compound & space group & method & volume [Å³ per atom] & experimental value \\
\hline
monoclinic Li₂ZnGaAlS₅ & C2 & r2SCAN+rVV10 & 19.5 & - \\
tetragonal ZrTaN & P4/nmm & r²SCAN & 14.5 & - \\
LaIr2 & Fd-3m & revTPSS & 18.6 & volume = 18.92 Å³/atom (diffraction) \\
rhombohedral NaTi₃O₂N₂ & R-3m & r²SCAN & 10.0 & - \\